DFT results

Task: estimate the DFT (r2SCAN) result for AlB2-type CrB<sub>2</sub> (P6/mmm).
Answer: volume 7.8 Å³ per atom
Experimentally, it has a volume of 7.82 Å³/atom (diffraction).